First-principles data

crystal  symmetry  case  expt.  theory  remark  result
Ag3Nb  Fm-3m, #225  -  -  r2SCAN  -  elastic stiffness coefficient c44 86.54 GPa; Poisson's ratio (Voigt–Reuss–Hill average) 0.385
AgTl5  P4/mmm  -  -  PET-OMAD-S (machine-learned potential)  -  elastic stiffness coefficient c44 10.19 GPa; Poisson's ratio (Voigt–Reuss–Hill average) 0.415; longitudinal wave velocity of the polycrystalline aggregate 1.998 km s⁻¹; isotropic aggregate V_S 0.760 km s⁻¹; Debye temperature from elastic constants 86.44 K
NiRhCo4  P-6m2, #187  -  -  PBEsol  -  elastic stiffness coefficient c44 99.00 GPa; Poisson's ratio (Voigt–Reuss–Hill average) 0.291; longitudinal wave velocity of the polycrystalline aggregate 6.333 km s⁻¹; isotropic aggregate V_S 3.437 km s⁻¹; Debye temperature from elastic constants 511.6 K
MnNiSe2O8  P-3m1  -  -  MACE-MPA-0 (machine-learned potential)  not the ground state  elastic stiffness coefficient c44 17.19 GPa; Poisson's ratio (Voigt–Reuss–Hill average) 0.365; longitudinal wave velocity of the polycrystalline aggregate 5.383 km s⁻¹; isotropic aggregate V_S 2.482 km s⁻¹; Debye temperature from elastic constants 349.0 K
Bi2CdK2Rb2  R-3m, #166  -  -  SevenNet-l3i5 (machine-learned potential)  -  elastic stiffness coefficient c44 2.41 GPa; Poisson's ratio (Voigt–Reuss–Hill average) 0.317; longitudinal wave velocity of the polycrystalline aggregate 1.991 km s⁻¹; isotropic aggregate V_S 1.032 km s⁻¹; Debye temperature from elastic constants 92.17 K
Al2Pt3Cu2  R3m  -  -  PET-OMat-S (machine-learned potential)  -  elastic stiffness coefficient c44 51.45 GPa; Poisson's ratio (Voigt–Reuss–Hill average) 0.349; longitudinal wave velocity of the polycrystalline aggregate 4.334 km s⁻¹; isotropic aggregate V_S 2.087 km s⁻¹; Debye temperature from elastic constants 287.1 K
CuAuPd6  P4/mmm, #123  -  -  EAM (force field)  -  elastic stiffness coefficient c44 67.64 GPa; Poisson's ratio (Voigt–Reuss–Hill average) 0.385; longitudinal wave velocity of the polycrystalline aggregate 4.360 km s⁻¹; isotropic aggregate V_S 1.889 km s⁻¹; Debye temperature from elastic constants 259.3 K
Ni3Fe2Mn2  R3m, #160  -  -  MEAM (force field)  -  elastic stiffness coefficient c44 45.41 GPa; Poisson's ratio (Voigt–Reuss–Hill average) 0.345; longitudinal wave velocity of the polycrystalline aggregate 5.463 km s⁻¹; isotropic aggregate V_S 2.659 km s⁻¹; Debye temperature from elastic constants 392.7 K
Mg5CrNi2O8  P4/mmm  -  -  MACE-MPA-0 (machine-learned potential)  -  elastic stiffness coefficient c44 114.8 GPa; Poisson's ratio (Voigt–Reuss–Hill average) 0.236; longitudinal wave velocity of the polycrystalline aggregate 7.979 km s⁻¹; isotropic aggregate V_S 4.691 km s⁻¹; Debye temperature from elastic constants 724.7 K
ZnPbIn2Cl6  R-3, #148  -  -  MACE-MPA-0 (machine-learned potential)  -  elastic stiffness coefficient c44 7.21 GPa; Poisson's ratio (Voigt–Reuss–Hill average) 0.372; longitudinal wave velocity of the polycrystalline aggregate 2.856 km s⁻¹; isotropic aggregate V_S 1.288 km s⁻¹; Debye temperature from elastic constants 139.8 K
NiCoMn5  R3m, #160  -  -  MEAM (force field)  -  elastic stiffness coefficient c44 39.33 GPa; Poisson's ratio (Voigt–Reuss–Hill average) 0.354; longitudinal wave velocity of the polycrystalline aggregate 5.301 km s⁻¹; isotropic aggregate V_S 2.517 km s⁻¹; Debye temperature from elastic constants 368.0 K
In3NiRh2Y3  P-62m, #189  -  -  PET-OMat-S (machine-learned potential)  -  elastic stiffness coefficient c44 46.48 GPa; Poisson's ratio (Voigt–Reuss–Hill average) 0.355; longitudinal wave velocity of the polycrystalline aggregate 4.019 km s⁻¹; isotropic aggregate V_S 1.908 km s⁻¹; Debye temperature from elastic constants 231.7 K
InCu2BiCo2  P3m1, #156  -  -  PET-OMat-S (machine-learned potential)  -  elastic stiffness coefficient c44 23.41 GPa; Poisson's ratio (Voigt–Reuss–Hill average) 0.397; longitudinal wave velocity of the polycrystalline aggregate 3.227 km s⁻¹; isotropic aggregate V_S 1.331 km s⁻¹; Debye temperature from elastic constants 178.6 K
CuLi3Cl4  R3m, #160  -  -  PET-MAD-S 1.6+D3(BJ) (machine-learned potential)  -  elastic stiffness coefficient c44 8.10 GPa; Poisson's ratio (Voigt–Reuss–Hill average) 0.367; longitudinal wave velocity of the polycrystalline aggregate 4.379 km s⁻¹; isotropic aggregate V_S 2.006 km s⁻¹; Debye temperature from elastic constants 250.0 K
SnMnCl6  P312, #149  lattice parameters set to MgSnCl6 values  -  MACE-MPA-0 (machine-learned potential)  -  elastic stiffness coefficient c44 14.58 GPa; Poisson's ratio (Voigt–Reuss–Hill average) 0.279; longitudinal wave velocity of the polycrystalline aggregate 3.909 km s⁻¹; isotropic aggregate V_S 2.163 km s⁻¹; Debye temperature from elastic constants 247.7 K
Sn5STe4  R-3m  -  -  MACE-MPA-0 (machine-learned potential)  -  elastic stiffness coefficient c44 32.19 GPa; Poisson's ratio (Voigt–Reuss–Hill average) 0.285; longitudinal wave velocity of the polycrystalline aggregate 3.333 km s⁻¹; isotropic aggregate V_S 1.828 km s⁻¹; Debye temperature from elastic constants 193.0 K
Cu5Co3  P4/mmm, #123  -  -  r2SCAN  -  elastic stiffness coefficient c44 90.91 GPa; largest local spin magnetic moment μ_spin 1.938 Bohr magnetons
Al8Ti  I4/mmm, #139  -  -  PET-OMat-S (machine-learned potential)  -  elastic stiffness coefficient c44 28.09 GPa; Poisson's ratio (Voigt–Reuss–Hill average) 0.426; longitudinal wave velocity of the polycrystalline aggregate 6.025 km s⁻¹; isotropic aggregate V_S 2.167 km s⁻¹; Debye temperature from elastic constants 288.8 K
LiAgBa2Te2F2  P-4m2  on the lattice of LiAgPb2Te2F2  -  PET-MAD-S 1.6 (machine-learned potential)  -  elastic stiffness coefficient c44 36.43 GPa; Poisson's ratio (Voigt–Reuss–Hill average) 0.309; longitudinal wave velocity of the polycrystalline aggregate 4.030 km s⁻¹; isotropic aggregate V_S 2.119 km s⁻¹; Debye temperature from elastic constants 250.0 K
Li2MgSiS4  I-42m, #121  -  -  MACE-MPA-0 (machine-learned potential)  -  elastic stiffness coefficient c44 24.78 GPa; Poisson's ratio (Voigt–Reuss–Hill average) 0.295; longitudinal wave velocity of the polycrystalline aggregate 5.827 km s⁻¹; isotropic aggregate V_S 3.140 km s⁻¹; Debye temperature from elastic constants 383.1 K
Ni4Co4Fe  I4/mmm, #139  -  -  EAM (force field)  -  elastic stiffness coefficient c44 110.6 GPa; Poisson's ratio (Voigt–Reuss–Hill average) 0.325; longitudinal wave velocity of the polycrystalline aggregate 5.485 km s⁻¹; isotropic aggregate V_S 2.796 km s⁻¹; Debye temperature from elastic constants 418.4 K
Ir4Ag3  I4/mmm  -  -  SevenNet-l3i5 (machine-learned potential)  -  elastic stiffness coefficient c44 44.46 GPa; Poisson's ratio (Voigt–Reuss–Hill average) 0.358; longitudinal wave velocity of the polycrystalline aggregate 3.967 km s⁻¹; isotropic aggregate V_S 1.866 km s⁻¹; Debye temperature from elastic constants 247.9 K
LaTiSc2O6  R3, #146  -  -  MACE-MPA-0 (machine-learned potential)  -  elastic stiffness coefficient c44 51.35 GPa; Poisson's ratio (Voigt–Reuss–Hill average) 0.334; longitudinal wave velocity of the polycrystalline aggregate 6.415 km s⁻¹; isotropic aggregate V_S 3.200 km s⁻¹; Debye temperature from elastic constants 458.7 K
BiIn5Ag2Ni2  P3m1, #156  -  -  PET-OMat-S (machine-learned potential)  -  elastic stiffness coefficient c44 14.27 GPa; Poisson's ratio (Voigt–Reuss–Hill average) 0.389; longitudinal wave velocity of the polycrystalline aggregate 3.071 km s⁻¹; isotropic aggregate V_S 1.309 km s⁻¹; Debye temperature from elastic constants 157.8 K
Mg5Cd3S4Se4  P3m1, #156  -  -  MACE-MPA-0 (machine-learned potential)  -  elastic stiffness coefficient c44 13.55 GPa; Poisson's ratio (Voigt–Reuss–Hill average) 0.352; longitudinal wave velocity of the polycrystalline aggregate 4.427 km s⁻¹; isotropic aggregate V_S 2.118 km s⁻¹; Debye temperature from elastic constants 238.3 K
InNi4Ga3  R-3m  -  -  MACE-MPA-0 (machine-learned potential)  -  elastic stiffness coefficient c44 27.05 GPa; Poisson's ratio (Voigt–Reuss–Hill average) 0.402; longitudinal wave velocity of the polycrystalline aggregate 4.306 km s⁻¹; isotropic aggregate V_S 1.741 km s⁻¹; Debye temperature from elastic constants 247.5 K
Al4Co2Mn  R-3m, #166  -  -  PET-OMat-S (machine-learned potential)  -  elastic stiffness coefficient c44 69.95 GPa; Poisson's ratio (Voigt–Reuss–Hill average) 0.260; longitudinal wave velocity of the polycrystalline aggregate 7.037 km s⁻¹; isotropic aggregate V_S 4.010 km s⁻¹; Debye temperature from elastic constants 557.9 K
Pt2Ni6La4SiGe7  I-42m, #121  -  -  SevenNet-0 (machine-learned potential)  -  elastic stiffness coefficient c44 28.67 GPa; Poisson's ratio (Voigt–Reuss–Hill average) 0.387
In2CaAs  P4/mmm, #123  -  -  PET-MAD-S 1.6 (machine-learned potential)  -  elastic stiffness coefficient c44 11.51 GPa; Poisson's ratio (Voigt–Reuss–Hill average) 0.338; longitudinal wave velocity of the polycrystalline aggregate 3.243 km s⁻¹; isotropic aggregate V_S 1.606 km s⁻¹; Debye temperature from elastic constants 184.8 K
mercuric telluride  P6422, #181  -  HgTe (F-43m): Poisson's ratio = 0.344 (isotropic average of measured elastic constants), longitudinal speed of sound = 2.76 km/s (298 K), Debye temperature = 147.5 K (calorimetric, limit T to 0 K)  Stillinger-Weber (force field)  -  elastic stiffness coefficient c44 4.89 GPa; Poisson's ratio (Voigt–Reuss–Hill average) 0.440; longitudinal wave velocity of the polycrystalline aggregate 2.662 km s⁻¹; isotropic aggregate V_S 0.874 km s⁻¹; Debye temperature from elastic constants 93.97 K
α-niobium dioxide  -  -  C44 = 94 GPa (low-temperature phase (distorted rutile), single crystal, low temperature), Poisson's ratio = 0.319 (tetragonal, 296 K, Hill average from single-crystal constants, ultrasonic pulse), longitudinal speed of sound = 7.832 km/s (tetragonal, 296 K, Hill average from single-crystal constants, ultrasonic pulse), transverse speed of sound = 4.069 km/s (tetragonal, 298 K, Hill average from single-crystal constants, ultrasonic pulse), Debye temperature = 597.1 K (tetragonal, 298 K, from elastic constants, Hill average from single-crystal constants, ultrasonic pulse)  PET-OMat-S (machine-learned potential)  -  elastic stiffness coefficient c44 79.99 GPa; Poisson's ratio (Voigt–Reuss–Hill average) 0.316; longitudinal wave velocity of the polycrystalline aggregate 7.777 km s⁻¹; isotropic aggregate V_S 4.037 km s⁻¹; Debye temperature from elastic constants 583.3 K
PbAl8  I4/mmm, #139  -  -  PET-MAD-S 1.6 (machine-learned potential)  -  elastic stiffness coefficient c44 26.58 GPa; Poisson's ratio (Voigt–Reuss–Hill average) 0.380; longitudinal wave velocity of the polycrystalline aggregate 4.856 km s⁻¹; isotropic aggregate V_S 2.136 km s⁻¹; Debye temperature from elastic constants 275.0 K